Calculated properties

We ran HSE06 on a (101̄0) slab of CrGe (chromium monogermanide) in P6/mmm, #191 (14.3 Å thick film) and found that its electronic density of states near the Fermi level (within about 0.2 eV) is 0.346 states/eV per atom.

We ran N12 on PtPdZn₄ (100) in C2/m, #12 (12.2 Å thick film) and found that its electronic density of states near the Fermi level (within about 0.2 eV) is 0.274 states/eV per atom.

When InAuNiSn (010) in C2/m, #12 (8.3 Å thick film) is calculated with HSE06, the electronic density of states near the Fermi level (within about 0.2 eV) is 0.442 states/eV per atom.

As measured, FeGe2 (I4/mcm) has an ordered moment of 1.2 μB (for Fe). When CuAl2-type iron digermanide is calculated with PBEsol, the electronic density of states near the Fermi level (within about 0.2 eV) is 0.494 states/eV per atom, the spin polarisation near the Fermi level is -25.83 % and the highest spin moment of any atom is 1.181 μB.

Measurements on UPt3 (P63/mmc) find an ordered moment of 0.02 μB (MgCd3 type, for U, approximate value, neutron diffraction). We ran HSE06 on UPt₃ in P6₃/mmc, #194 and found that its electronic density of states near the Fermi level (within about 0.2 eV) is 0.515 states/eV per atom, its spin polarisation near the Fermi level is 67.55 % and its highest spin moment of any atom is 1.577 μB.

When the (11-20) surface of TiMo2RuN4 in P-3m1 (5.7 Å film) is calculated with PBEsol, the electronic density of states near the Fermi level (within about 0.2 eV) is 0.630 states/eV per atom.

When TaNiAl₂ (110) in P4/mmm, #123 (4.0 Å thick film) is calculated with HSE06, the electronic density of states near the Fermi level (within about 0.2 eV) is 0.264 states/eV per atom.

We ran r2SCAN on Mo₄C₃ (112̄0) in R3m, #160 (6.0 Å thick film) and found that its electronic density of states near the Fermi level (within about 0.2 eV) is 0.568 states/eV per atom.

We ran r2SCAN on Ir₄Zn₅ (110) in I4/mmm, #139 (11.2 Å thick film) and found that its electronic density of states near the Fermi level (within about 0.2 eV) is 0.700 states/eV per atom.

We ran r2SCAN+rVV10+SOC on LaPdSi (112̄0) in P6₃/mmc, #194 (6.3 Å thick film) and found that its electronic density of states near the Fermi level (within about 0.2 eV) is 0.978 states/eV per atom.

When a (110) film of CaZnIn4 (about 13 Å thick (on the ordered crystal's own axes), with Sr for the outermost Ca) is calculated with HSE06 (remark: doubtful), the electronic density of states near the Fermi level (within about 0.2 eV) is 0.330 states/eV per atom.

We ran r2SCAN on Au₂Cu₂Sn (100) in P4/mbm, #127 (6.9 Å thick film) (remark: doubtful) and found that its electronic density of states near the Fermi level (within about 0.2 eV) is 0.369 states/eV per atom.

When ScPtPdIn in F4̄3m, #216 is calculated with r2SCAN+SOC, the electronic density of states near the Fermi level (within about 0.2 eV) is 0.455 states/eV per atom and the average electron speed at the Fermi level is 6.746 10⁵ m/s.

We ran LDA on TaW₃ in Immm, #71 and found that its electronic density of states near the Fermi level (within about 0.2 eV) is 0.378 states/eV per atom and its average electron speed at the Fermi level is 7.861 10⁵ m/s.

When the (110) surface of Pd5Zn4Al in P4/mmm (6.6 Å film) is calculated with r2SCAN+SOC, the electronic density of states near the Fermi level (within about 0.2 eV) is 0.374 states/eV per atom.

When the (101) surface of Rh3Si in I4/mcm (6.5 Å film) is calculated with HSE06, the electronic density of states near the Fermi level (within about 0.2 eV) is 0.591 states/eV per atom.

When YbIr (110) in Pm3̄m, #221 (11.6 Å thick film) is calculated with r2SCAN (remark: doubtful), the electronic density of states near the Fermi level (within about 0.2 eV) is 3.819 states/eV per atom.

We ran rev-vdW-DF2 on Ti₄GaSn in P6̄m2, #187 and found that its electronic density of states near the Fermi level (within about 0.2 eV) is 1.042 states/eV per atom.

When V₈Au (110) in I4/mmm, #139 (6.3 Å thick film) is calculated with PBEsol, the electronic density of states near the Fermi level (within about 0.2 eV) is 1.714 states/eV per atom.

When Y₂ZnAl in P4/mmm, #123 is calculated with r2SCAN+SOC, the electronic density of states near the Fermi level (within about 0.2 eV) is 0.536 states/eV per atom and the average electron speed at the Fermi level is 3.909 10⁵ m/s.

When Ag₃Al₇ (110) in C2/m, #12 (8.7 Å thick film) is calculated with r2SCAN, the electronic density of states near the Fermi level (within about 0.2 eV) is 0.300 states/eV per atom.

When Ir₅Pt (101) in P4/mmm, #123 (10.6 Å thick film) is calculated with PBEsol, the electronic density of states near the Fermi level (within about 0.2 eV) is 1.095 states/eV per atom.

We ran r2SCAN on NbNiSi (001) in Pnma, #62 (7.0 Å thick film) and found that its electronic density of states near the Fermi level (within about 0.2 eV) is 0.917 states/eV per atom.

When Ru₂Ni₃Al₅ (100) in Cmmm, #65 (8.1 Å thick film) is calculated with HSE06, the electronic density of states near the Fermi level (within about 0.2 eV) is 0.369 states/eV per atom.

When SrInP in P4/nmm, #129 is calculated with PBEsol, the electronic density of states near the Fermi level (within about 0.2 eV) is 0.266 states/eV per atom, the shear modulus (VRH average) is 24.73 GPa, the E_Hill is 61.42 GPa, the C11 is 72.39 GPa, the C12 is 39.49 GPa and the C13 is 10.24 GPa.

When a (110)-oriented slab of EuIn₄ (thickness t ≈ 9 Å) is calculated with HISS, the electronic density of states near the Fermi level (within about 0.2 eV) is 0.369 states/eV per atom, the spin polarisation near the Fermi level is -3.79 % and the highest spin moment of any atom is 7.047 μB.

When SrRuGe₃ (101̄0) in P6₃/mmc, #194 (10.6 Å thick film) is calculated with PBEsol, the electronic density of states near the Fermi level (within about 0.2 eV) is 0.641 states/eV per atom.

When PtPd₂Au in C2/m, #12 is calculated with vdW-DF2, the electronic density of states near the Fermi level (within about 0.2 eV) is 1.430 states/eV per atom and the average electron speed at the Fermi level is 2.892 10⁵ m/s.

When TaRh₂Al in P4/mmm, #123 is calculated with LDA, the electronic density of states near the Fermi level (within about 0.2 eV) is 0.511 states/eV per atom and the average electron speed at the Fermi level is 5.853 10⁵ m/s.

We ran HSE06 on a (110)-oriented slab of WMoGe₄ (thickness ≈ 9 Å, Ti substituted for the outermost Mo) and found that its electronic density of states near the Fermi level (within about 0.2 eV) is 0.495 states/eV per atom.

When MoPd3 in R-3m is calculated with HISS, the electronic density of states near the Fermi level (within about 0.2 eV) is 0.673 states/eV per atom and the average electron speed at the Fermi level is 5.998 10⁵ m/s.

When Co₂AuCu₃Sn₆ (112̄0) in P312, #149 (3.5 Å thick film) is calculated with r2SCAN, the electronic density of states near the Fermi level (within about 0.2 eV) is 0.758 states/eV per atom.